Computed values

In experiments on unstrained NiO (Fm-3m), the volume is 9.08 Å³/atom (diffraction). We ran PBE on rocksalt NiO (+2% (001) biaxial strain) (remark: not the ground state) and found that its volume is 10 Å³ per atom.